Q: What does DFT (LDA) give for Li2Ga [Cmcm] (+2% uniaxial strain along [010])?
A: The density of electronic states g(E) within roughly 0.2 eV on either side of the Fermi level is 0.235 states/eV per atom, the energy relative to the unstrained structure is 0.828 meV/atom and the uniaxial stress σ (positive in tension) is 0.880 GPa.

Q: What does DFT-PBEsol give for Föppl-structure dilithium peroxide (remark: without LO-TO splitting)?
A: The highest phonon wavenumber at q = 0 (without LO–TO splitting) is 825 1/cm.
As measured, it has a highest zone-centre phonon of 788 cm⁻¹ (powder, Raman).